First-principles data

According to DFT (PBEsol), As2CuGa3Te2 (P-4m2, no. 115) has a stiffness matrix element C44 of 40.48 GPa, a polycrystalline Poisson's ratio ν (Hill average) of 0.282, a longitudinal wave velocity of the polycrystalline aggregate of 4.231 km/s, an isotropic aggregate V_S of 2.332 km/s and a θ_D from the mean sound velocity of 265.6 K.

According to PET-MAD-S 1.6 (machine-learned potential), AlCa3Mg2 (P4/mmm, no. 123) has a stiffness matrix element C44 of 33.54 GPa, a polycrystalline Poisson's ratio ν (Hill average) of 0.245, a longitudinal wave velocity of the polycrystalline aggregate of 5.332 km/s, an isotropic aggregate V_S of 3.100 km/s and a θ_D from the mean sound velocity of 331.1 K.

At the hybrid DFT (HSE06) level, Sr2ScSbO6 (R-3) shows a stiffness matrix element C44 of -155.8 GPa.

At the PET-OMat-S (machine-learned potential) level, KLi2P (R-3m) shows a stiffness matrix element C44 of 4.83 GPa, a polycrystalline Poisson's ratio ν (Hill average) of 0.229, a longitudinal wave velocity of the polycrystalline aggregate of 5.123 km/s, an isotropic aggregate V_S of 3.038 km/s and a θ_D from the mean sound velocity of 354.8 K.

According to MACE-MPA-0 (machine-learned potential), As4HgSSc4 (R3m, no. 160) has a stiffness matrix element C44 of 9.44 GPa, a polycrystalline Poisson's ratio ν (Hill average) of 0.412, a longitudinal wave velocity of the polycrystalline aggregate of 4.029 km/s, an isotropic aggregate V_S of 1.560 km/s and a θ_D from the mean sound velocity of 171.7 K.

According to DFT (PBEsol), Ge5STe4 (R-3m, no. 166) has a stiffness matrix element C44 of 68.13 GPa, a polycrystalline Poisson's ratio ν (Hill average) of 0.190, a longitudinal wave velocity of the polycrystalline aggregate of 4.396 km/s, an isotropic aggregate V_S of 2.719 km/s and a θ_D from the mean sound velocity of 308.4 K.

At the DFT (r2SCAN) level, Ti2RuRh (Fm-3m) shows a stiffness matrix element C44 of 80.69 GPa, a polycrystalline Poisson's ratio ν (Hill average) of 0.355, a longitudinal wave velocity of the polycrystalline aggregate of 6.033 km/s, an isotropic aggregate V_S of 2.864 km/s and a θ_D from the mean sound velocity of 392.6 K.

According to HISS, BaSrZnAg (F-43m) has a stiffness matrix element C44 of 14.15 GPa, a polycrystalline Poisson's ratio ν (Hill average) of 0.255, a longitudinal wave velocity of the polycrystalline aggregate of 2.856 km/s, an isotropic aggregate V_S of 1.639 km/s and a θ_D from the mean sound velocity of 168.3 K.

According to MACE-MPA-0 (machine-learned potential), MoTaAlC (P-6m2) has a stiffness matrix element C44 of 110.8 GPa, a polycrystalline Poisson's ratio ν (Hill average) of 0.274, a longitudinal wave velocity of the polycrystalline aggregate of 5.775 km/s, an isotropic aggregate V_S of 3.223 km/s and a θ_D from the mean sound velocity of 445.0 K.

According to rev-vdW-DF2, Rb2CaBr2I2 (I4/mmm) has a stiffness matrix element C44 of 1.20 GPa, a frequency of the highest optical mode at Γ in the computed cell of 230.0 cm^-1, a polycrystalline Poisson's ratio ν (Hill average) of 0.356, a longitudinal wave velocity of the polycrystalline aggregate of 2.522 km/s, an isotropic aggregate V_S of 1.193 km/s and a θ_D from the mean sound velocity of 115.2 K.

According to DFT (PBEsol), HgSTe3Zn3 (R3m, no. 160) has a stiffness matrix element C44 of 18.56 GPa, a polycrystalline Poisson's ratio ν (Hill average) of 0.325, a longitudinal wave velocity of the polycrystalline aggregate of 3.532 km/s, an isotropic aggregate V_S of 1.799 km/s and a θ_D from the mean sound velocity of 199.6 K.

According to MACE-MPA-0 (machine-learned potential), SrAgO2 (P4/mmm) has a stiffness matrix element C44 of 18.90 GPa, a polycrystalline Poisson's ratio ν (Hill average) of 0.287, a longitudinal wave velocity of the polycrystalline aggregate of 4.707 km/s, an isotropic aggregate V_S of 2.573 km/s and a θ_D from the mean sound velocity of 343.9 K.

At the DFT (PBEsol) level, HfIrLiPb (F-43m, no. 216) shows a stiffness matrix element C44 of 87.13 GPa, a polycrystalline Poisson's ratio ν (Hill average) of 0.307, a longitudinal wave velocity of the polycrystalline aggregate of 3.998 km/s, an isotropic aggregate V_S of 2.109 km/s and a θ_D from the mean sound velocity of 272.8 K.

According to PET-OMat-S (machine-learned potential), Ge2NbO8Sc (I-4m2, no. 119) has a stiffness matrix element C44 of 77.56 GPa, a polycrystalline Poisson's ratio ν (Hill average) of 0.318, a longitudinal wave velocity of the polycrystalline aggregate of 7.733 km/s, an isotropic aggregate V_S of 3.998 km/s and a θ_D from the mean sound velocity of 588.4 K.

At the MACE-MPA-0 (machine-learned potential) level, Li2RbSb2Sc (P-3m1, no. 164) shows a stiffness matrix element C44 of 15.10 GPa, a polycrystalline Poisson's ratio ν (Hill average) of 0.193, a longitudinal wave velocity of the polycrystalline aggregate of 3.589 km/s, an isotropic aggregate V_S of 2.213 km/s and a θ_D from the mean sound velocity of 241.0 K.

According to PET-OMat-S (machine-learned potential), RhZn2Ga (P63/mmc) has a stiffness matrix element C44 of 34.18 GPa, a polycrystalline Poisson's ratio ν (Hill average) of 0.351, a longitudinal wave velocity of the polycrystalline aggregate of 4.449 km/s, an isotropic aggregate V_S of 2.129 km/s and a θ_D from the mean sound velocity of 284.8 K.

At the DFT (r2SCAN) level, CuAu-type CuInSe2 shows a stiffness matrix element C44 of 32.04 GPa, a polycrystalline Poisson's ratio ν (Hill average) of 0.335, a longitudinal wave velocity of the polycrystalline aggregate of 4.022 km/s, an isotropic aggregate V_S of 2.002 km/s and a θ_D from the mean sound velocity of 230.0 K. Measurements on CuInSe2 (I-42d) find a Poisson's ratio of 0.35 (polycrystal, 295 K, from pulse-echo speeds of sound) and a longitudinal speed of sound of 4.143 km/s (polycrystal, 295 K, ultrasonic pulse-echo). Measurements on CuInSe2 (chalcopyrite, I-42d) find a Debye temperature of 218 K. Measurements on CuInSe2 (diamond-like, I-42d) find a transverse speed of sound of 2.1 km/s (literature experiment).

At the MACE-MPA-0 (machine-learned potential) level, Ba3O9Sc2Zr (P-3m1, no. 164) shows a stiffness matrix element C44 of 64.20 GPa, a polycrystalline Poisson's ratio ν (Hill average) of 0.306, a longitudinal wave velocity of the polycrystalline aggregate of 5.991 km/s, an isotropic aggregate V_S of 3.165 km/s and a θ_D from the mean sound velocity of 426.5 K.

At the PET-OMAD-S (machine-learned potential) level, CLa2Se (P63/mmc, no. 194) shows a stiffness matrix element C44 of 42.82 GPa, a polycrystalline Poisson's ratio ν (Hill average) of 0.339, a longitudinal wave velocity of the polycrystalline aggregate of 4.352 km/s, an isotropic aggregate V_S of 2.150 km/s and a θ_D from the mean sound velocity of 248.4 K.

According to SevenNet-l3i5 (machine-learned potential), Ag2CdSiTe4 (I-42m, no. 121) has a stiffness matrix element C44 of 14.51 GPa, a polycrystalline Poisson's ratio ν (Hill average) of 0.354, a longitudinal wave velocity of the polycrystalline aggregate of 3.019 km/s, an isotropic aggregate V_S of 1.437 km/s and a θ_D from the mean sound velocity of 150.8 K.

According to PET-OMat-S (machine-learned potential), In2Al3As3P2 (R3m) has a stiffness matrix element C44 of 31.60 GPa, a polycrystalline Poisson's ratio ν (Hill average) of 0.265, an estimated Vickers hardness (empirical correlation) of 5.391 GPa, a longitudinal wave velocity of the polycrystalline aggregate of 5.263 km/s, an isotropic aggregate V_S of 2.978 km/s and a θ_D from the mean sound velocity of 338.9 K.

According to hybrid DFT (HSE06), AlLaYZn (F-43m, no. 216) has a stiffness matrix element C44 of 55.12 GPa, a polycrystalline Poisson's ratio ν (Hill average) of 0.219, a longitudinal wave velocity of the polycrystalline aggregate of 4.566 km/s, an isotropic aggregate V_S of 2.738 km/s and a θ_D from the mean sound velocity of 306.4 K.

At the PET-OMat-S (machine-learned potential) level, AlPtZn2 (P63/mmc, no. 194) shows a stiffness matrix element C44 of 33.66 GPa, a polycrystalline Poisson's ratio ν (Hill average) of 0.327, a longitudinal wave velocity of the polycrystalline aggregate of 4.417 km/s, an isotropic aggregate V_S of 2.238 km/s and a θ_D from the mean sound velocity of 297.0 K.

According to BLYP, Cs3InCl6 (R-3) has a stiffness matrix element C44 of 3.36 GPa, a frequency of the highest optical mode at Γ in the computed cell of 235.8 cm^-1, a polycrystalline Poisson's ratio ν (Hill average) of 0.346, a longitudinal wave velocity of the polycrystalline aggregate of 2.297 km/s, an isotropic aggregate V_S of 1.114 km/s and a θ_D from the mean sound velocity of 107.7 K.

According to DFT (PBEsol), YScIn2N4 (I4/mmm) has a stiffness matrix element C44 of 118.7 GPa, a polycrystalline Poisson's ratio ν (Hill average) of 0.239, a longitudinal wave velocity of the polycrystalline aggregate of 6.943 km/s, an isotropic aggregate V_S of 4.068 km/s and a θ_D from the mean sound velocity of 575.2 K.

According to PET-OMAD-S (machine-learned potential), AlMo (P4/nmm, no. 129) has a stiffness matrix element C44 of 118.1 GPa, a polycrystalline Poisson's ratio ν (Hill average) of 0.294, a longitudinal wave velocity of the polycrystalline aggregate of 6.407 km/s, an isotropic aggregate V_S of 3.460 km/s and a θ_D from the mean sound velocity of 466.2 K.

According to PET-OMat-S (machine-learned potential), CsCuC2 (P4/mmm) has a stiffness matrix element C44 of 0.57 GPa and a polycrystalline Poisson's ratio ν (Hill average) of 0.331.

According to PET-OMat-S (machine-learned potential), Ta2Mo3 (R-3m) has a stiffness matrix element C44 of 103.7 GPa, a polycrystalline Poisson's ratio ν (Hill average) of 0.330, a longitudinal wave velocity of the polycrystalline aggregate of 5.186 km/s, an isotropic aggregate V_S of 2.615 km/s and a θ_D from the mean sound velocity of 341.8 K.

At the PET-MAD-S 1.6 (machine-learned potential) level, Ir6TaZr (P4/mmm, no. 123) shows a stiffness matrix element C44 of 218.7 GPa, a polycrystalline Poisson's ratio ν (Hill average) of 0.207, a longitudinal wave velocity of the polycrystalline aggregate of 5.039 km/s, an isotropic aggregate V_S of 3.063 km/s and a θ_D from the mean sound velocity of 407.1 K.

At the MACE-MPA-0 (machine-learned potential) level, BaAuGe3 (I4mm) shows a stiffness matrix element C44 of 28.47 GPa, a polycrystalline Poisson's ratio ν (Hill average) of 0.331, a longitudinal wave velocity of the polycrystalline aggregate of 3.456 km/s, an isotropic aggregate V_S of 1.736 km/s and a θ_D from the mean sound velocity of 201.7 K.

At the MACE-MPA-0 (machine-learned potential) level, AsPZr2 (R3m, no. 160) shows a stiffness matrix element C44 of 104.0 GPa, a polycrystalline Poisson's ratio ν (Hill average) of 0.228, a longitudinal wave velocity of the polycrystalline aggregate of 6.216 km/s, an isotropic aggregate V_S of 3.692 km/s and a θ_D from the mean sound velocity of 452.7 K.

According to DFT (PBEsol), As2Ga4NSb (I-4, no. 82) has a stiffness matrix element C44 of 54.39 GPa, a polycrystalline Poisson's ratio ν (Hill average) of 0.273, an estimated Vickers hardness (empirical correlation) of 6.362 GPa, a longitudinal wave velocity of the polycrystalline aggregate of 4.856 km/s, an isotropic aggregate V_S of 2.712 km/s and a θ_D from the mean sound velocity of 328.7 K.